Calculated properties

Formula & Space group & Theory & Result & expt. \\
\hline
Bi-V & - & r²SCAN+rVV10 & volume per atom 30.6 Å3/atom & Bi (R-3m): volume = 34.99 Å³/atom (4 K, diffraction) \\
Sr4Ni2V2O11 & R-3m & r²SCAN & magnetic moment 0.00 μB/atom & - \\
CsCdAuO2 & Cmme & HSE06 & calculated minimum direct band gap 2.57 eV & - \\
LiAgCrO4 & I-4 & PBE & volume per atom 15.2 Å3/atom & - \\
Lu2TaNbO8 & P2 & DD-r²SCANH with spin-orbit coupling & DD-r2SCANH minimum direct gap minus fundamental gap 0.15 eV & - \\
LuAl(BO3)2 & R-3 & PBE & calculated density 5.44 g/cm3; formation energy with respect to competing phases 11 meV per atom; cohesive energy 6.76 eV per atom & - \\
Co3GeO6 & R3 & r²SCAN & calculated density 6.11 g/cm3; formation energy with respect to competing phases 103 meV per atom; cohesive energy 4.91 eV per atom & - \\
HfTa5Se3 & Pmmn & r²SCAN+rVV10 & calculated electronic band gap 0.00 eV & - \\
Co3Sn2Ge & P6/mmm & r²SCAN & magnetic moment 0.00 μB/atom & - \\
U4O4Te3 & I4/mmm & r²SCAN & maximum magnetic moment on an individual atom 2.29 μB; magnetization 0.01 T; Fermi-level spin polarization magnitude 43 %; min(E_non-FM) − EFM -17 meV per magnetic atom & - \\
MgAu2In & Fm-3m & PBE & formation energy -0.39 eV per atom & - \\
KCuSe & P6_3/mmc & PBE & magnetic moment 0.00 μB/atom & - \\
SrB6O4N4 & C2 & r²SCAN & rigidity modulus 49 GPa; Young's modulus E 125 GPa & - \\
AuIn2SnP3 & P3m1 & r²SCAN+rVV10 & rigidity modulus 19 GPa; Young's modulus E 52 GPa & - \\
HgPt2I6 & P1 & r²SCAN & calculated density 6.33 g/cm3; formation energy with respect to competing phases 29 meV per atom; cohesive energy 2.38 eV per atom & - \\
LiCaAlF6 & P4_2nm & HSE06 & volume per atom 12.0 Å3/atom & LiCaAlF6 (P-31c): volume = 11.57 Å³/atom (diffraction) \\
double perovskite Ba2CoReO6 & - & r²SCAN & calculated density 7.79 g/cm3; cohesive energy 5.68 eV per atom & - \\
LiAlSi2O6 & C222 & HSE06 & calculated minimum direct band gap 7.19 eV & - \\
Rb3TaS4 & I-43m & G₀W₀@r²SCAN, before the exciton & calculated fundamental gap from G0W0 without electron–hole interaction 4.62 eV & - \\
FeB-type YNi & Pnma & the RPA on formation and cohesion (on PBEsol's orbitals) & formation energy in the random phase approximation -0.37 eV per atom & - \\
perovskite CsCaF3 & - & r²SCAN0 & calculated minimum direct band gap 10.57 eV; calculated density 4.18 g/cm3; formation energy with respect to competing phases -10 meV per atom & - \\
Bi5Br9F6 & P3 & PBE & volume per atom 28.0 Å3/atom & - \\
RbMnO2 & P2_1/m & r²SCAN+rVV10 & formation energy -1.96 eV per atom & - \\
Y2MnFeO6 & P2_1/m & r²SCAN+U & maximum magnetic moment on an individual atom 3.91 μB; magnetization 0.00 T; min(E_non-FM) − EFM -95 meV per magnetic atom & - \\
perovskite LuGaO3 & Pnma & LDA & calculated density 9.43 g/cm3 & LuGaO3 (phase not stated): density = 8.8 g/cm³ \\
CoFeF6 & P2/c & r²SCAN+U & calculated density 3.64 g/cm3; formation energy with respect to competing phases 5 meV per atom & - \\
NaOCN & Pnma & PBE & volume per atom 14.6 Å3/atom & - \\
Ac2ZrO4I2 & I4/mmm & r²SCAN+rVV10 & volume per atom 21.8 Å3/atom & - \\
K35F39 & P2/m & r²SCAN & high-frequency relative permittivity 1.96 & - \\
Zr3NbO8 & I-42m & r²SCAN & calculated density 6.09 g/cm3; formation energy with respect to competing phases 61 meV per atom; cohesive energy 7.30 eV per atom & - \\
LuZnGe & P6_3/mmc & r²SCAN & calculated density 9.13 g/cm3; formation energy with respect to competing phases -45 meV per atom; cohesive energy 3.89 eV per atom; DOS at EF 0.14 per eV per atom & - \\
HeCs2SiF6 & I4/mmm & r²SCAN0 & magnetic moment 0.00 μB/atom & - \\